First-principles data

When KBaP (F-43m) (-2.4% biaxial strain in the (110) plane) is calculated with LDA, the ΔE vs. the undeformed cell is 5.973 meV/atom and the avg. in-plane stress (+ = tension) is -1.186 GPa.

We ran OFR2 on Ta7W (Cmmm, #65) (-2% [100] uniaxial strain) and found that its density of states N(E) averaged over approximately EF ± 0.2 eV is 1.199 states/eV per atom.

When HgTe (P6_422, #181) is calculated with vdW-DF2, the average volume per atom is 37.1 Å3/atom. When HgTe (F-43m) is measured, the volume is 33.85 Å³/atom (diffraction).

When PbZrS3 (Pm-3m) is calculated with PBEsol, the lowest zone-center optical phonon frequency (negative if imaginary) is -123.8 cm-1, the energy at which optical absorption first reaches 10 per micrometre is 1.297 eV, the R(589 nm) is 50.66 %, the n(589 nm) is 4.053, the k at 589 nm is 2.707 and the n(193 nm) is 1.372.

We ran PBEsol on Nb4AlC3 (P63/mmc) and found that its calculated band-gap energy is 0.00 eV. In the lab, Nb4AlC3 (P63/mmc) shows a band gap of 0 eV (Ti4AlN3 type, metallic, no gap).

We ran r2SCAN on HfN (P63/mmc) (started as P63/mmc) and found that its elastic tensor component C33 is 580.0 GPa, its elastic tensor component C44 is 122.4 GPa, its Poisson's ratio from the Hill-averaged bulk and shear moduli is 0.248, its aggregate compressional wave velocity VP is 6.026 km/s, its transverse acoustic velocity vT in polycrystalline form is 3.486 km/s and its θD from the mean sound velocity is 508.7 K. Experiment gives HfN (Fm-3m) a Poisson's ratio of 0.28 (sound velocity). Experiment gives HfN (NaCl type, Fm-3m) a Debye temperature of 291 K (298 K, diffraction, X-ray Debye-Waller factors).

We ran r2SCAN+D3(BJ) on C4H5BrIN3 (P-1, #2) (remark: doubtful) and found that its electron band mass is 4.84 mₑ.

When L12 ScIr3 (at 2 GPa) is calculated with SCAN, the average volume per atom is 14.4 Å3/atom.

When Ce2GaAl4Si (Amm2, #38) is calculated with MS-B86bl, the density of states N(E) averaged over approximately EF ± 0.2 eV is 1.294 states/eV per atom.

We ran PBEsol on GaCoF6 (R-3, #148) (-0.75% [0001] uniaxial strain) and found that its calculated band-gap energy is 0.00 eV.

We ran rVV10 on C30H10F6N2O4S2 (P2_1/c, #14) (at 2 GPa) and found that its average volume per atom is 9.9 Å3/atom. As measured, C30H10F6N2O4S2 (P21/c) at ambient pressure has a volume of 11.15 Å³/atom (296 K, diffraction).

When CaPd2SiP (I4mm, #107) is calculated with PET-OMat-S (machine-learned potential), the lowest zone-center optical phonon frequency (negative if imaginary) is 80.05 cm-1.